Calculated properties

NaCl-type SnAs, Sb_{As} center, doped with 6.25% antimony by r2SCAN → lattice parameter a 5.779 Å, ⟨d⟩ from the doped site to its 6 NNs 2.973 Å, volumetric strain based on volume per atom 1.487 %
rock-salt CeS by SevenNet-0 (machine-learned potential) → cell volume per atom 23.0 Å3/atom; vs measured: volume 24.11 Å³/atom (diffraction)
As3 Ga2 In3 P2 (11-20) (R3m), 4.1 Å thick by r2SCAN+D4 (remark: doubtful: it includes the strain energy of another functional's geometry) → specific surface energy 0.59 J m⁻²
Cs2CdF4 (I4/mmm), (001) surface, 22.3 Å film by HSE06 → electron affinity 1.06 eV
fcc Cu by EAM (force field) → cell volume per atom 11.8 Å3/atom; vs measured: volume 11.49 Å³/atom (180 K, diffraction)
W2Cr2PN3 (P3m1) by PBE (remark: doubtful) → energy relative to the composition-weighted average of WCrN2 and WCrP2 in their P3m1 forms 108.4 meV per atom
ordered Hf0.5Zr0.5O2 (Pc), V_{Zr} (q = 0) center, pure-element reservoirs, 24-atom supercell by MACE-MPA-0 (machine-learned potential) → E_form 15.33 eV
HfSnS4 (Pc), (010) surface, 6.3 Å film by PBEsol → VBM depth below vacuum 6.18 eV
Bi1 Se1 Te1 Tl1 (11-20) (R3m), 4.4 Å thick by HSE06@PBE → calculated smallest valence-to-conduction band gap at the same k-point 1.828 eV
ordered Sn0.25Si0.75 (100) (Pmn21), 8.1-Å-thick slab passivated with hydrogen by rVV10 → VBM depth below vacuum 4.82 eV
La1 O3 Y1 (11-20) (P3m1), 5.7 Å thick by WC → electron affinity 0.60 eV
ordered ZnS0.5Se0.5 (11-20) (R3m), 7.9 Å thick by PBE → VBM depth below vacuum 5.90 eV
α-cristobalite SiO2 (001) (P41212), 8.5 Å thick by HSE06@PBE → electron affinity 3.59 eV; vs measured: SiO2 (amorphous): electron affinity 0.9 eV (298 K)
ordered In0.25Ga0.75S (P3m1), V_{In} (q = 0) center, periodic cell with 32 atoms by rev-vdW-DF2 (remark: doubtful: the moment doesn't fit the electron count, so bands are partly filled on this k-mesh) → total spin magnetic moment of the cell 0.778 Bohr magnetons, largest atomic spin magnetic moment 0.164 Bohr magnetons
Sn2GeSeTe2 (P21/m) by PBE → ΔH_f -0.25 eV atom⁻¹
As2 In6 P3 Sb1 (P31m) by GFN1-xTB (tight binding) → shear modulus (VRH average) 17.59 GPa, Young's modulus (Voigt–Reuss–Hill average) 48.00 GPa, largest normal-mode wavenumber at the simulation cell's Brillouin-zone center 326.5 1/cm, isotropic Poisson ratio (VRH) 0.365, Vickers hardness predicted by an empirical model 2.656 GPa, longitudinal acoustic velocity (polycrystalline average) 3.989 km s⁻¹
Ga1 Ni2 Sb1 (100) (Pmn21), 3.6 Å thick by SevenNet-0 (machine-learned potential) → specific surface energy 0.85 J m⁻²
Au1 Cu1 Ge2 (10-10) (P-3m1), 13.7 Å thick by PBEsol (remark: doubtful: it includes the strain energy of another functional's geometry) → specific surface energy 0.79 J m⁻²
NbMo3S8 (Pmm2), neutral Nb-on-Mo antisite (site 2 of 3), 24-atom cell, from the pure elements by r2SCAN+D3(BJ) → E_form -0.61 eV
Al1 B1 N2 (Pmc21), V_{N} (q = 0) center (next to 2 Al and 2 B), periodic cell with 64 atoms by r2SCAN+D3(BJ) → calculated largest spacing between adjacent energy levels near the Fermi level 1.797 eV, calculated energy separation between the highest filled and lowest empty states 0.926 eV
CsSrBr3 (Pnma), (100) surface, 8.4 Å film by rSCAN → VBM depth below vacuum 6.89 eV
Cu1 Ni2 Sn1 (100) (Ama2), 8.5 Å thick by PET-OMat-S (machine-learned potential) → specific surface energy 1.20 J m⁻²
Li4 O4 Ti1 (Cmcm), V_{O} (q = 0) center (site 2 of 2), pure-element reservoirs, 36-atom supercell by PBE → E_form 6.24 eV
B1 Fe1 (001) (Pnma), 7.9 Å thick by optB88-vdW (remark: doubtful: it includes the strain energy of another functional's geometry) → specific surface energy 3.04 J m⁻²
Ba2 O6 Ta1 Ti1 (P4/mmm) by PBE → DOS near E_F (about ±0.4 eV) 0.234 states/eV per atom
ordered Zr0.5Ti0.5N (001) (Pmmn), 12.4 Å thick by PBEsol → DOS near E_F (about ±0.2 eV) 0.491 states/eV per atom
Al1 In2 P3 (010) (Imm2), 6.1 Å thick by RPBE → VBM depth below vacuum 5.15 eV
S1 Se1 Sn1 (Imma) by r2SCAN → cell volume per atom 25.4 Å3/atom
HfZrSe2Te2 (P3m1) by PBEsol → DOS near E_F (about ±0.4 eV) 0.236 states/eV per atom
C1 S1 Tl2 V1 (P-6m2) by LDA → cell volume per atom 18.7 Å3/atom
Ba2 Nb1 O6 Zr1 (P4/mmm), F_{O} center (next to 2 Nb), substituted fraction x = 1/24 by r2SCAN → substitution energy E_sub 0.69 eV
RuFe2Ni (P4/mmm), (110) surface, 8.4 Å film by PBEsol → average nearest-neighbor distance 2.437 Å, film thickness (nucleus to nucleus) 6.841 Å, min. internuclear distance 2.401 Å